Calculated properties

r2SCAN+U run on germanium dioxide (GeO₂) (P3̄1m) finished: r2SCAN+U phonon thermal conductivity in the a direction at 300 K from Boltzmann transport theory = 20.79 W/m·K, lattice thermal conductivity along the b axis at 300 K (BTE, r2SCAN+U) = 20.79 W/m·K, lattice thermal conductivity along the c axis at 300 K (BTE, r2SCAN+U) = 24.38 W/m·K, lattice thermal conductivity along the most conductive direction at 300 K (BTE, r2SCAN+U) = 24.38 W/m·K, r2SCAN+U BTE phonon MFP at 50% thermal conductivity accumulation at 300 K = 59.5 nm, average lattice thermal conductivity of the isotopically pure crystal at 300 K (BTE, r2SCAN+U) = 22.75 W/m·K; vs experiment: GeO2 (P42/mnm): thermal conductivity 52.9 W/(m K) (film, 1100 nm, along c, 300 K, time-domain thermoreflectance)
r²SCAN run on Ba₆Mg₂₃ (Fm3̄m) finished: formation energy per atom = -0.08 eV/atom
r²SCAN run on Nb6Mo5Ru (Immm) finished: bulk modulus B = 229 GPa
G₀W₀@r2SCAN run on Ba2NbO4 (I4/mmm) finished: band narrowing at EF from r2SCAN to G0W0 = 5 %, occupied bandwidth from G₀W₀ on top of r²SCAN = 1.41 eV, Z(EF) from r2SCAN-based G0W0 = 0.584
r2SCAN+rVV10 run on Ag₃SnTe₃(0001) surface (R3̄) finished: workfunction = 4.69 eV
r²SCAN run on YNi₄Ge₂ (Pnma) finished: magnetic moment = 0.00 Bohr magnetons per atom
G₀W₀@r2SCAN, with spin-orbit coupling where it matters, averaged at 300 K, over all directions run on Bi₂GeO₅ (Cmc2₁) finished: average hole effective mass (G0W0) = 2.00 m₀
r²SCAN run on indium monoxide (InO) (I4/mmm) finished: ρ = 5.97 g/cm^3, decomposition energy ΔEd (compound minus competing phases) = -5 meV/atom, energy of cohesion = 4.17 eV/atom
the Bethe-Salpeter equation for an X-ray absorption spectrum (on r2SCAN's bands) run on hydrogen chloride (HCl) (Cmc2₁) finished: Bethe–Salpeter Cl 1s photoabsorption cross section at the lowest-energy peak = 0.28 Mb
r²SCAN run on SrAg4Si2 (Cmmm) finished: 300 K resistivity of 8-nm-wide square nanowires from r2SCAN, corrected for spin-orbit interaction where applicable = 20.9 μΩ·cm, Drude relaxation time at 300 K (r2SCAN, with any spin-orbit correction) = 9.7 fs, electrical resistivity due to phonon scattering at 77 K in the Ziman approximation, using r2SCAN with any correction for spin-orbit interaction = 2.43 μΩ·cm, r2SCAN plasma frequency = 5.89 eV, temperature coefficient of the phonon-limited resistivity at 300 K (r2SCAN, with any spin-orbit correction) = 0.365 % per K, ρ_max/ρ_min over directions (r2SCAN, SOC-corrected where applicable) = 1.48
the bands' velocities (r2SCAN, with PBEsol's spin-orbit correction) run on Pd₈In₂Po (P4/mmm) finished: ħω_p (r2SCAN, incl. any SOC correction) = 2.70 eV
r2SCANh run on cobalt ludwigite (Co₃O₂(BO₃)) finished: formation energy per atom = -1.77 eV/atom